crystal	space group	case	method	remark	result	measured
Nb3VO10	P1	+0.8% biaxial strain in the (001) plane	GGA-PBEsol	-	elastic strain energy 0.817 meV atom⁻¹; mean in-plane stress σ∥ (positive = tensile) 1.608 GPa	-
WMoIrCu	Pmm2	uniaxially strained by +2% along [010], zero transverse strain	GGA-PBEsol	-	N(E) within ~0.2 eV of EF 0.684 states/eV per atom; Fermi velocity averaged over the Fermi surface 4.027 10⁵ m/s; elastic strain energy 9.028 meV atom⁻¹; uniaxial stress (+ tensile, − compressive) 10.12 GPa	-
AgCu	P4/mmm	-	SevenNet-l3i5 (machine-learned potential)	-	E_f 0.10 eV atom⁻¹	-
W8Pt	I4/mmm	-	PET-MAD-S 1.6 (machine-learned potential)	-	min. optical phonon freq. at Γ (imag. as negative) 73.19 cm⁻¹	-
NbTe	P63/mmc	-	r2SCAN+rVV10	-	computed energy band gap 0.00 eV	-
ZrMo2	Fd-3m	cell parameters taken from ZrCo2	GGA-PBEsol	-	bulk modulus B0 554 GPa	unstrained ZrMo2 (C15, Fd-3m): bulk modulus 200.4 GPa (sample with 5% Mo second phase, 0.7% porosity, ultrasonic velocities)
HfMo3Ti2N6	P3m1	-	optB88-vdW	-	N(E) within ~0.4 eV of EF 0.435 states/eV per atom	-
VNi3Se4	P-42m	+2% biaxial (001) strain at constant perpendicular cell length	HSEsol	-	computed energy band gap 0.00 eV	-
Cs2CeCl6	Fm-3m	-	GGA-PBEsol	-	min. optical phonon freq. at Γ (imag. as negative) 25.54 cm⁻¹; orientationally averaged electronic relative permittivity εr,∞ 3.167; direction-averaged n(0) 1.780; birefringence (ne − no) 0.000	-
PdPt3Ga8	Pm-3m	-	SevenNet-l3i5 (machine-learned potential)	without LO-TO splitting	highest phonon wavenumber at q = 0 (without LO–TO splitting) 158 cm⁻¹	-
BaMoAsO6	P-31m	-	PET-OMat-S (machine-learned potential)	-	mean atomic volume 15.1 Å3/atom	-
Nb10Mo	C2/m	-	GFN1-xTB (tight binding)	-	mean atomic volume 18.8 Å3/atom	-
BaCoC2O6	R-3m	spin-polarized, FM	AM05	-	N(E) within ~0.4 eV of EF 0.359 states/eV per atom; DOS spin polarization near EF -99.94 %; largest atomic spin magnetic moment 2.538 μ_B	-
HfFeSi	P4/nmm	-	r²SCAN	-	mean atomic volume 14.9 Å3/atom	-
N	P-1	+1.5% uniaxial strain along [010]	r2SCANh	-	computed energy band gap 8.41 eV	N2 (Pa-3): optical gap 8.5 eV (film, 6 K, VUV absorption)
Ta4W5	P-3m1	-	PET-OMAD-S (machine-learned potential)	-	Voigt–Reuss–Hill shear modulus 77.14 GPa; isotropic Young's modulus in the Voigt–Reuss–Hill (VRH) scheme 208.8 GPa; c11 339.3 GPa; c12 188.1 GPa; c13 185.6 GPa; c33 339.7 GPa	-
Sc4Ti2N	I4/mmm	-	TPSS	-	net spin moment 0.70 μ_B/atom	-
ordered Sn0.1Ge0.1Si0.8	Imm2	[001] axis strained uniaxially by +2%	PBE0	-	computed lowest direct bandgap 1.609 eV	-
ordered Rb0.5K0.5C	P-1	-	r²SCAN	-	average electron effective mass 1.69 m_0	-
TaSi2	Pnma	-	optB88-vdW	-	N(E) within ~0.4 eV of EF 0.439 states/eV per atom	-
Ta4RhAl	I422	-	SOGGA11	-	E_f -0.26 eV atom⁻¹	-
Na2CrO4	R-3	+0.5% biaxial strain in the (0001) plane	GGA-PBEsol	-	computed lowest direct bandgap 2.953 eV	-
YScNb3C4	Cm	+2.4% biaxial strain in the (001) plane, other dimensions held	PET-OMAD-S (machine-learned potential)	-	elastic strain energy 20.90 meV atom⁻¹; mean in-plane stress σ∥ (positive = tensile) 9.810 GPa	-
Au4Zn5	I4/mmm	-	GGA-PBEsol	-	N(E) within ~0.2 eV of EF 0.222 states/eV per atom	-
MgGaF5	C2/c	-	HSE	-	lattice constant a 8.428 angstrom; lattice parameter b 6.001 angstrom; length of lattice vector c 7.461 angstrom; calculated density 3.735 g cm⁻³; average nearest-neighbour interatomic distance 1.874 angstrom; lattice parameter β (conventional cell) 117.0 degrees	-
ZnGa2SnO6	R3	[11-20] axis strained uniaxially by +3%	r²SCAN	-	mean atomic volume 10.6 Å3/atom	-
NbW4CrN6	P-6m2	NM calculation	LDA	-	N(E) within ~0.4 eV of EF 0.588 states/eV per atom	-
Ti3Ir	P4/mmm	-	GGA-PBEsol	-	E_f -0.53 eV atom⁻¹	-
CaB2S4	Cccm	-	GGA-PBEsol	-	average electron effective mass 0.59 m_0	-
Ba2PH	P4/nmm	on the lattice of Ba2AsH	GW (G0W0@HSE06)	-	computed lowest direct bandgap 1.746 eV	-
W	Pm-3n	-	HSE	-	N(E) within ~0.2 eV of EF 0.216 states/eV per atom; Voigt–Reuss–Hill shear modulus 155.3 GPa; isotropic Young's modulus in the Voigt–Reuss–Hill (VRH) scheme 401.8 GPa; c11 663.3 GPa; c12 154.2 GPa; c44 110.3 GPa	W (Im-3m): shear modulus 150 GPa; W (bcc, Im-3m): Young's modulus 407 GPa (298 K)
Ni5Li2Sn	I4/mmm	-	optB88-vdW	doubtful: it includes the strain energy of another functional's geometry	E_f -0.05 eV atom⁻¹	-